DFT results

MnPTe<sub>3</sub>, sheet, isotropic in-plane strain of +1.5% | DFT-LDA | magnetic moment 0.31 μB per atom
HgGeO3 (R32), at 12 GPa | GGA-PBEsol (remark: doubtful) | DOS within ~0.2 eV of E<sub>F</sub> 0.024 states/eV per atom
AgNiAsBr (R3m), at 3 GPa | GGA-PBE | volume change -4.723 %
V<sub>3</sub>InN<sub>4</sub> (Pm-3m, No. 221) | MACE-MPA-0 (machine-learned potential) (remark: not the ground state; without LO-TO splitting) | ω<sub>max</sub>(Γ) 552 cm⁻¹
NaCrSe<sub>2</sub> (R-3m, No. 166), +4.5% shear deformation between [0001] and [1-100] | SCAN | largest on-site spin moment 3.068 Bohr magnetons [lab value: unstrained NaCrSe2 (R-3m): ordered moment = 2.36 μB (for Cr, powder neutron diffraction)]
ordered CdSe<sub>0.2</sub>Te<sub>0.8</sub> (R3m, No. 160), (0001) plane strained biaxially by +0.8% | GGA-PBEsol | ΔE vs. the undeformed cell 0.763 meV per atom | mean biaxial stress (tension positive) 0.582 GPa
VN (P6<sub>3</sub>/mmc, No. 194), -3% biaxial strain in (0001), no Poisson relaxation | PET-OMat-S (machine-learned potential) | lowest zone-centre optic mode frequency (negative when imaginary) 257.1 cm⁻¹
rhombohedral Sb2SSeTe (R3m) | r2SCAN+D4 | ΔE<sub>f</sub> -0.19 eV atom⁻¹
Ti2CN (P4/mmm), -1.6% uniaxial strain along [100] | GGA-PBEsol | DOS within ~0.2 eV of E<sub>F</sub> 0.305 states/eV per atom | average Fermi velocity 6.165 10⁵ m/s | ΔE vs. the undeformed cell 3.931 meV per atom | applied uniaxial stress (σ > 0 for tension) -8.262 GPa
ZnTe (P6<sub>4</sub>22, No. 181) | GGA-PBEsol | cell volume per atom 25.2 Å³/atom [lab value: ZnTe (F-43m): volume = 28.08 Å³/atom (diffraction)]
Li<sub>2</sub>P<sub>3</sub> (C2/m, No. 12) | PBE+D3(BJ) | cell volume per atom 17.9 Å³/atom
SrBiO<sub>2</sub>F, sheet | GGA-PBEsol | computed minimum vertical band gap 1.406 eV
CoFe<sub>2</sub> (Fmmm, No. 69), -3% biaxial strain in (001), no Poisson relaxation | GGA-PBE | average Fermi velocity 3.899 10⁵ m/s | spin polarization near the Fermi level -31.06 % | largest on-site spin moment 2.497 Bohr magnetons | ΔE vs. the undeformed cell 32.11 meV per atom | mean biaxial stress (tension positive) -16.10 GPa
CuSn<sub>3</sub>O<sub>4</sub> (P4/mmm, No. 123) | GGA-PBEsol | magnetic moment 0.00 μB per atom
HfTaNb<sub>2</sub>N<sub>4</sub> (P-6m2, No. 187), 20% unlike-species pairs, P-6m2 ordering | GGA-PBEsol (remark: doubtful: it includes the strain energy of another functional's geometry) | E − E(P-6m2 order, 40% unlike pairs) -1.211 meV per atom
FeNiTe<sub>2</sub> (P-3m1, No. 164), (11-20) plane strained biaxially by -2.4% | SevenNet-0 (machine-learned potential) | cell volume per atom 17.8 Å³/atom
EuRh2Zn10 (Cmcm) | PBE+U | largest on-site spin moment 6.720 Bohr magnetons
TiNb<sub>4</sub>VN<sub>6</sub> (Pmm2, No. 25), pressurized to 8 GPa | DFT-LDA | DOS within ~0.4 eV of E<sub>F</sub> 0.519 states/eV per atom
Cd<sub>3</sub>ZnS<sub>2</sub>Se<sub>2</sub> (Pm, No. 6), (001) plane strained biaxially by -1.2% | GGA-PBEsol | computed minimum vertical band gap 0.759 eV
ordered Mg<sub>0.5</sub>Zn<sub>0.5</sub>Se (R-3m, No. 166) | LAK | computed minimum vertical band gap 1.341 eV
Ag<sub>3</sub>Bi<sub>2</sub>SbTe<sub>6</sub> (P-3m1, No. 164) | GGA-PBE | cell volume per atom 29.5 Å³/atom
ReO<sub>3</sub> (P6<sub>3</sub>22, No. 182), (0001) plane strained biaxially by -3% | RPBE | cell volume per atom 11.5 Å³/atom [lab value: unstrained ReO3 (Pm-3m): volume = 13.02 Å³/atom (diffraction)]
ordered Ge<sub>0.5</sub>Si<sub>0.5</sub>S<sub>2</sub> (I-4, No. 82) | GGA-PBE | computed E<sub>g</sub> 2.33 eV
Li<sub>2</sub>Zn (P6/mmm, No. 191) | GGA-PBE | cell volume per atom 15.3 Å³/atom